Calculated properties

HCHO on EtCp-precovered Ru(0001) (1.9 EtCp/nm²), lateral cell area: 1.59 nm² | rev-vdW-DF2 (remark: this method missed its lab check on clean surfaces; the clean surface's cell may differ in width) | change in adsorption energy relative to the clean surface (positive = weaker binding) 0.08 eV
amorphous oxide with a metal composition of In:Ga:Zn = 10:1:1, O atom (bonded to 3 In; to 4 In without the defect; 3.80 Å from the defect) at an O vacancy (charge +2; the missing O was bonded to 3 In; nearest metals In at 2.3 Å, In at 2.3 Å, In at 2.5 Å, In at 3.1 Å and In at 3.2 Å) | r2SCAN meta-GGA (remark: such values missed their lab check; a learned potential made the glass; the sign means little, as η is near 1) | ¹⁷O quadrupole coupling constant (C_Q) 4.23 MHz | electric field gradient asymmetry parameter 0.97
Mo(110) bearing 0.9 terrace F per nm², etch step *MoF3 + *F → MoF4(g) (the Mo is an adatom, and takes F from the terrace), A = 1.12 nm² per surface cell | r²SCAN+rVV10 (remark: not checked against measurements; a structure isn't fully relaxed; the path was followed in a higher electronic state) | energy barrier 0.47 eV | activation energy of the reverse reaction, measured from the adsorbed products 0.45 eV
diamond (C), point defect F_C, charge 0, spin 3/2, about C3v symmetry, nucleus: C with 4 C at 1.54 to 1.55 Å, 2.53 Å from the atom with the most spin, mean of 3 alike | r²SCAN on HSE06 geometries (remark: a state with opposed spins is lower; not HSE06's ground state; in a test radical the isotropic part was over 25% off the all-electron value) | ¹³C Fermi contact term a 5.56 MHz | ¹³C anisotropic hyperfine parameter b (A∥ = a + 2b) -0.40 MHz
low-density a-InGaZnO₄ (ρ = 5.24 g/cm³), O atom (bonded to 1 Ga and 2 Zn; 2.81 Å from the defect) at an O vacancy holding one H (charge +1; as H on metal; the missing O was bonded to 2 Ga and 1 Zn; nearest metals Ga at 1.9 Å, Zn at 2.7 Å, Ga at 3.1 Å, Zn at 3.2 Å and Ga at 3.3 Å) | r2SCAN meta-GGA (remark: such values missed their lab check; a learned potential made the glass) | ¹⁷O quadrupole coupling constant (C_Q) 4.94 MHz | electric field gradient asymmetry parameter 0.48
VBr₃⁻ + Br dissociation channel of electron attachment to an isolated VBr₄ molecule | B2GP-PLYP-D3(BJ)//ωB97X-D3(BJ) (remark: not checked against measurements) | thermochemical reaction threshold ΔE(0 K) -0.14 eV
Hf₀.₅Zr₀.₅O₂ in the polar orthorhombic Pca2_1 structure with W replacing 12.5% of the cations and 6.25% of the cation sites left empty for charge compensation, stress-free, single Zr₁₄Hf₁₂W₄O₆₄ special quasirandom structure, collective polarization reversal through the Pbcm intermediate with oxygen crossing the cation planes | DFT-LDA (remark: the same calculation in r2SCAN+rVV10 missed its lab check; the polar phase is strongly distorted; real films switch at far lower fields) | intrinsic Ec from the steepest slope of the path (forward) 20.1 MV/cm | intrinsic coercive field for backward switching, from the steepest slope of the energy path 30.7 MV/cm
the gas-phase reaction GaMe2(OiPr) → GaMe2(OH) + propene | ωB97M-V//PBE0-D3(BJ) (remark: not checked against measurements) | enthalpy of reaction at 298 K 58.8 kJ/mol | reaction Gibbs energy, ΔrG, at T = 298 K and p = 1 bar 6 kJ/mol | reaction Gibbs energy, ΔrG, at T = 500 K and p = 1 bar -32 kJ/mol | reaction Gibbs energy, ΔrG, at T = 700 K and p = 1 bar -70 kJ/mol
otherwise clean GaN(10-10), reaction CH3* → CH2* + H* (decomposition of an adsorbed fragment; the group's H moves to a surface N atom that is three or more bonds from its site, and its C atom bonds to a surface Ga atom that is two bonds from its site) at two bonded surface atoms (Ga-CH3 and N-H), 1.32 nm² cell | r²SCAN+rVV10 | zero-point correction to the activation barrier -0.14 eV | ΔZPE of reaction 0.02 eV
OH-terminated amorphous Ta₂O₅ (4.7 OH nm⁻²), band of the bend of OH bonded to Ta (the highest in wavenumber of 3 such; one mode per cell), A_cell = 1.3 nm² | r²SCAN+rVV10 (remark: such values missed their lab check in r2SCAN+rVV10; one small patch, and a learned potential made the glass) | harmonic vibrational wavenumber ν̃ 860 1/cm | ω_harm (D in place of H) 624 1/cm
MgOs3B4 in Cmcm, axes a < c < b | r2SCAN meta-GGA | unit cell dimension a 2.910 Å | b-axis length 11.854 Å | cell length c 9.739 Å [experimental value: a = 2.913, b = 11.859, c = 9.758 Å (diffraction, on the paper's own axes)]
addition of H⁺ and HSO₄⁻ to [TaO(OH)₃(H₂O)₂](aq) with loss of H₂O to produce [Ta(SO₄)(OH)₃(H₂O)₂](aq), ligand, in any protonation state: sulfate | PBE0-D3(BJ)/SMD//B3LYP-D4 with 12 explicit outer waters (remark: not checked against measurements, and ωB97M-V/SMD's mean absolute error on binding constants is 1.8 log units) | decimal logarithm of the equilibrium constant K at 25 °C 4.3
dissociative ionization of gaseous SeH by electron impact to form Se⁺ + H + 2 e⁻ | ωB97M-V//ωB97X-D3(BJ) (remark: not checked against measurements) | thermochemical reaction threshold ΔE(0 K) 12.91 eV
Al atom occupying an W site in amorphous W₅₀Si₂₀N₃₀, average over sites | r2SCAN meta-GGA (remark: a learned potential made the glass) | Bader charge on the Al atom 2.25 e | Bader atomic volume of Al 4.8 Å³ | atomic magnetic moment of Al 0.0 μ_B | distance from Al to its nearest neighbor 1.89 Å
lone titanium adatom on suspended monolayer 1H-WSe₂ with one oxygen dopant replacing an Se atom of the upper face, saddle-point geometry for through-sheet diffusion | r²SCAN+rVV10 | distance of closest approach between Ti and W atoms 2.48 Å | energy cost of deforming the sheet 6.31 eV
surface-bound CH₂CHC on silicon-terminated NiSi₂(111) | rev-vdW-DF2 | q_Bader(ads) -1.51 e | adsorption-induced work function change at a coverage of one adsorbate per 1.15 nm² -0.24 eV | upper end of the adsorbate's harmonic vibrational spectrum 3003 1/cm
isolated Rh adatom at a close-packed step of the Rh(100) surface | GGA-PBEsol | first-neighbor distance to Rh at the foot of the step 2.51 Å | q_Bader at the step foot 0.00 e | size of the Hirshfeld local spin moment at the step foot 0.00 μ_B
beta-Si₃N₄ (0001) (clean surface), surface N atom (bonded to H and 2 Si; 0.3 Å below the adsorbate-free surface's top heavy atom) beside reacted CH4 (split into CH3 (on Si) and H (on N)), at a coverage of 0.67/nm² | r²SCAN+rVV10 (remark: the surface is metastable, as it has a lower form; other products may be lower) | bonded N–H distance 1.01 Å | N-Si bond length (min) 1.65 Å | length of the longest nitrogen–silicon bond 1.78 Å
α-quartz SiO2 in P3221, Au on Si's site, charge +1, spin 1, about C1 symmetry, nucleus: O with 1 Si at 1.65 Å and 1 Au at 1.87 Å, 1.87 Å from the atom with the most spin, the higher in isotropic coupling's size of 2 such | r²SCAN on HSE06 geometries (remark: in a test radical the isotropic part was over 25% off the all-electron value) | isotropic part of the ¹⁷O hyperfine tensor -19.6 MHz | ¹⁷O anisotropic hfi parameter (A∥ − a)/2 -25.8 MHz
amorphous oxide with a metal composition of In:Ga:Zn = 3:1:2, O atom (neighbours Ga at 1.90 Å (which has 4 O), Zn at 1.98 Å (4 O), In at 2.13 Å (5 O); 1.72 Å from the defect) at an O vacancy (charge +2; the missing O was bonded to 3 In and 1 Ga; nearest metals Ga at 2.2 Å, In at 2.3 Å, In at 2.4 Å, In at 2.5 Å and Zn at 3.2 Å) | LAK on r²SCAN geometries (remark: such values missed their lab check; a learned potential made the glass) | ¹⁷O quadrupole coupling constant (C_Q) 2.18 MHz | electric field gradient asymmetry parameter 0.71
the aqueous cleavage of the Si-N bond of Si(NH2)2-NH in the ring Si(NH2)2NH(SiH2NH)2 (a cluster model of silicon nitride) by HF2⁻, 3 further explicit waters, etchant at 1 mol/L, associative path | ωB97M-V/SMD//B3LYP-D4 (remark: this method missed its lab check) | electronic energy of the third intermediate (an adduct) with respect to the isolated reactants -72.7 kJ/mol | Eel(TS4, Si–N cleavage) − Eel(separated reactants) -63.5 kJ/mol | electronic energy of the post-reactive complex measured from the reactants at infinite separation -143.1 kJ/mol
Co(CO)₃(NO)* + O* -> Co(CO)₂(NO)* + CO₂* on Co (0001) | harmonic transition-state theory on rev-vdW-DF2 (remark: this method missed its lab check on barriers; a ligand is bound by another atom than usual; only an estimate, as no saddle converged) | 200 °C forward rate constant per site at unit coverages, log10(k/s⁻¹) -3.3 | 300 °C forward rate constant per site at unit coverages, log10(k/s⁻¹) -0.2 | 400 °C forward rate constant per site at unit coverages, log10(k/s⁻¹) 1.9
one Ru atom on free-standing pristine graphene, at 2% biaxial tension, as adsorbed | r²SCAN+rVV10 (remark: this method missed its lab check) | normal distance to the central plane of the 2D layer 1.70 Å
YIrSn in Pnma, r2SCAN structure, axes b < a < c | LAK | product of bulk resistivity and electron mean free path for current along a, with constant mean free path 13.2 ×10⁻¹⁶ Ω m² | ρ₀λ product along b (constant mean free path approximation) 16.3 ×10⁻¹⁶ Ω m² | c-axis ρ₀λ figure of merit in the constant-mean-free-path approximation 31.9 ×10⁻¹⁶ Ω m² | ρλ (constant λ, from direction-averaged σ) 17.8 ×10⁻¹⁶ Ω m²